Computed values

hcp Y, +1.5% (0001) biaxial strain, out-of-plane dimension fixed by PBE → electronic density of states near the Fermi level (within about 0.2 eV) 1.926 states/eV per atom, mean Fermi speed 2.668 10⁵ m/s
fcc La (Fm-3m) by r2SCAN → electronic density of states near the Fermi level (within about 0.2 eV) 1.819 states/eV per atom, mean Fermi speed 4.340 10⁵ m/s, directionally averaged bare plasma frequency 5.501 eV, direction-averaged resistivity scaling figure of merit (ρ_0λ) 7.870 10⁻¹⁶ Ω m²
tetragonal HfCd3 (I4/mmm) by RPBE → electronic density of states near the Fermi level (within about 0.2 eV) 0.729 states/eV per atom, mean Fermi speed 4.468 10⁵ m/s
Heusler LiIrGa2, at a pressure of 6 GPa by LDA → electronic density of states near the Fermi level (within about 0.2 eV) 0.356 states/eV per atom, mean Fermi speed 8.572 10⁵ m/s
orthorhombic TaWN2 (Imm2) by LDA → electronic density of states near the Fermi level (within about 0.2 eV) 0.336 states/eV per atom, mean Fermi speed 5.629 10⁵ m/s
AuGa2 (Fm-3m) by PBE → electronic density of states near the Fermi level (within about 0.2 eV) 0.309 states/eV per atom, mean Fermi speed 11.21 10⁵ m/s, directionally averaged bare plasma frequency 7.657 eV, direction-averaged resistivity scaling figure of merit (ρ_0λ) 10.20 10⁻¹⁶ Ω m²
hexagonal WN (P6_3/mmc), in the NbN lattice by PBE → electronic density of states near the Fermi level (within about 0.2 eV) 0.719 states/eV per atom, mean Fermi speed 4.299 10⁵ m/s
Ag, (001) in-plane biaxial strain of -1.5% by PBE → electronic density of states near the Fermi level (within about 0.2 eV) 0.272 states/eV per atom, mean Fermi speed 13.99 10⁵ m/s, directionally averaged bare plasma frequency 9.044 eV, ħω_p,ab 9.038 eV, intraband plasma energy for polarisation parallel to the c axis 9.056 eV, direction-averaged resistivity scaling figure of merit (ρ_0λ) 8.609 10⁻¹⁶ Ω m² [experiment: unstrained Ag (Fm-3m): plasma energy 9.01 eV (Drude fit by eye to infrared optical constants), plasma energy 9.1 eV (300 K, infrared Drude fit), plasma energy 9.17 eV (Drude fit to measured dielectric function)]
tetragonal ScCu2Si2 (I4/mmm) by r2SCAN → electronic density of states near the Fermi level (within about 0.2 eV) 0.206 states/eV per atom
C15 CaIr2 (Fd-3m) by optB86b-vdW → electronic density of states near the Fermi level (within about 0.2 eV) 0.977 states/eV per atom
B2 ScAg (Pm-3m) by LDA → electronic density of states near the Fermi level (within about 0.2 eV) 0.864 states/eV per atom, mean Fermi speed 4.338 10⁵ m/s, directionally averaged bare plasma frequency 5.019 eV, direction-averaged resistivity scaling figure of merit (ρ_0λ) 9.950 10⁻¹⁶ Ω m²
hexagonal ZrIr3 (P6_3/mmc) by PBEsol → electronic density of states near the Fermi level (within about 0.2 eV) 0.696 states/eV per atom
hcp Mg (P63/mmc) by r2SCAN → electronic density of states near the Fermi level (within about 0.2 eV) 0.335 states/eV per atom, mean Fermi speed 10.48 10⁵ m/s
SrSnP (P4/nmm) by PBEsol → electronic density of states near the Fermi level (within about 0.2 eV) 0.266 states/eV per atom
sudburyite (PdSb), (0001) in-plane biaxial strain of +2% by LDA → electronic density of states near the Fermi level (within about 0.2 eV) 0.496 states/eV per atom, mean Fermi speed 7.576 10⁵ m/s, energy relative to the unstrained structure 8.332 meV atom⁻¹, avg. in-plane stress (+ = tension) 3.084 GPa
tetragonal MoIrCo2 (P4/mmm) by PBE → electronic density of states near the Fermi level (within about 0.2 eV) 0.872 states/eV per atom, mean Fermi speed 2.856 10⁵ m/s, DOS spin polarization near E_F 7.41 %, maximum spin magnetic moment on a single atom 0.496 μB